Computed values

compound; space group; system; functional; result; expt.
K3Ta2AsSe11; Cc; -; HSEsol; "lattice parameter a 14.847 Å; unit-cell edge length b 13.036 Å; cell parameter along the c axis 9.857 Å; ∠(a, c) 99.74 °"; -
chalcopyrite copper aluminum disulfide; -; -; HSE06+D3; theoretical energy gap 3.14 eV; band gap = 3.58 eV (single crystal, A exciton series limit, low temperature, exciton reflectivity)
bcc potassium; -; -; hybrid DFT (HSE06); Debye temperature 96.7 K; Debye temperature = 100 K
rhombohedral perovskite cesium germanium triiodide; -; -; r2SCAN+rVV10; formation energy from the elements -0.93 eV/atom; -
yttrium iron garnet (YIG); -; -; PBE+U; "longitudinal sound velocity 6.87 km s⁻¹; shear wave velocity 3.68 km s⁻¹; Debye temperature 532 K"; longitudinal speed of sound = 7.29 km/s (garnet, 293 K), transverse speed of sound = 3.886 km/s (garnet, cubic, 293 K, Hill average of single-crystal constants, ultrasonic pulse), Debye temperature = 562.4 K (garnet)
eulytite (bismuth orthosilicate); -; -; revPBE+D3; low-frequency dielectric constant 17.0; static permittivity = 13.3 (ceramic, at 15 GHz, sintered tape)
RbBiGeS4; No. 14; -; r2SCAN+D4; "lattice parameter a 6.600 Å; unit-cell edge length b 6.823 Å; cell parameter along the c axis 17.890 Å; ∠(a, c) 108.18 °"; -
spinel cadmium chromite; -; -; AM05; V/N 11.2 Å3/atom; volume = 11.34 Å³/atom (diffraction)
LiGaO2 (lithium gallate); No. 33; -; PBE+D3; V/N 10.8 Å3/atom; volume = 10.75 Å³/atom (diffraction)
InI (indium(I) iodide); No. 63; -; DFT (r2SCAN); formation energy from the elements -0.55 eV/atom; formation enthalpy = -27.8 kcal/mol (298 K)
EuZn2P2; P-3m1; -; revPBE; total magnetic moment per atom 1.40 μ_B/atom; saturation moment per atom = 1.36 μB (trigonal CaAl2Si2-type, single crystal, 2 K, SQUID magnetisation isotherm)
Cs2NaBiCl6 (cesium sodium bismuth chloride); No. 225; -; DFT (PBE); theoretical energy gap 3.71 eV; optical gap = 3.1 eV (powder, diffuse reflectance)
Mn5Si3O12 garnet; -; -; r2SCAN+rVV10; formation energy from the elements -2.48 eV/atom; -
Ba2YInTe5; No. 36; structure relaxed with r2SCAN+rVV10; HSE06 with spin-orbit coupling; theoretical energy gap 1.14 eV; band gap = 1.36 eV (powder, diffuse reflectance)
PrAlO3 (praseodymium aluminate); No. 167; -; DFT (r2SCAN); low-frequency dielectric constant 24.0; static permittivity = 23.2 (at microwave frequency)
NaCeP2Se6; P21/c; -; DFT (r2SCAN); spin moment of cerium 1.01 μB; -